According to DFT (PBE), In2Al2SbAs2P (space group Pmm2) (3 + 3 superlattice) has a mean atomic volume of 27.1 Å3/atom. According to MACE-MPA-0 (machine-learned potential), InGa2AlO6 (space group R3) has a mean atomic volume of 10.4 Å3/atom. At the DFT (PBE) level, 4H-silver shows a mean atomic volume of 18.0 Å3/atom. Experimentally, it has a volume of 18.04 Å³/atom (diffraction). According to EAM (force field), FeCoPdNi (space group R3m) has a mean atomic volume of 12.3 Å3/atom. According to PET-OMat-S (machine-learned potential), ZrNbCN (space group R3m) has a mean atomic volume of 11.9 Å3/atom. At the MACE-MPA-0 (machine-learned potential) level, HfWN2 (space group P-6m2) shows a mean atomic volume of 10.8 Å3/atom. According to SevenNet-0 (machine-learned potential), MgZnO₂ (space group P3m1) has a mean atomic volume of 12.3 Å3/atom. At the DFT-LDA level, Ti4Al2BiSb (space group Pmmm) (1 + 1 superlattice) shows a mean atomic volume of 17.5 Å3/atom. At the DFT (PBEsol) level, NaLiTaNbO₆ (space group R3) ((1,1) superlattice) shows a mean atomic volume of 11.3 Å3/atom. According to EAM (force field), Mo₂Co₃Pt₃ (space group P4̄m2) has a mean atomic volume of 13.7 Å3/atom. At the r2SCAN meta-GGA level, InBNAs (space group R3m) shows a mean atomic volume of 14.9 Å3/atom. At the PET-OMAD-S (machine-learned potential) level, Zr₂CN (space group P3̄m1) ((1,1) superlattice) shows a mean atomic volume of 12.2 Å3/atom. According to MACE-MPA-0 (machine-learned potential), YGaSc4N6 (space group P2/c) (2 + 2 superlattice) has a mean atomic volume of 11.8 Å3/atom. At the PET-MAD-S 1.6 (machine-learned potential) level, PtSeTe (space group P3m1) (remark: doubtful: it relaxed to a cell whose proportions differ from the given one's by over 8%) shows a mean atomic volume of 24.1 Å3/atom. At the DFT (PBE) level, SrPdPt (space group P4̄m2) ((2,2) superlattice) shows a mean atomic volume of 20.6 Å3/atom. At the DFT (PBEsol) level, PdAu (space group P-6m2) shows a mean atomic volume of 15.8 Å3/atom. At the PET-OMat-S (machine-learned potential) level, HfCrN₂ (space group P3̄m1) shows a mean atomic volume of 10.7 Å3/atom. According to BLYP, KNaTaNbO₆ (space group R3) ((1,1) superlattice) has a mean atomic volume of 13.3 Å3/atom. At the DFT (PBEsol) level, MnAlSi (space group P4/nmm) shows a mean atomic volume of 13.7 Å3/atom. According to PET-MAD-S 1.6+D3(BJ) (machine-learned potential), Sc₂In₂AlGaN₆ (space group Pmm2) ((2,2) superlattice) has a mean atomic volume of 10.8 Å3/atom. According to PET-MAD-S 1.6 (machine-learned potential), MnP-type palladium monosilicide has a mean atomic volume of 14.7 Å3/atom. Measurements on it find a volume of 14.51 Å³/atom (diffraction). According to PW91, RhPt (space group P4/mmm) ((1,1) superlattice) has a mean atomic volume of 14.9 Å3/atom. At the DFT (PBEsol) level, AlGaAs2 (space group P3m1) (1 + 1 superlattice) (remark: doubtful) shows a mean atomic volume of 23.0 Å3/atom. According to PET-MAD-S 1.6 (machine-learned potential), PtPdTe₂Se₂ (space group P2) ((2,2) superlattice) has a mean atomic volume of 23.9 Å3/atom.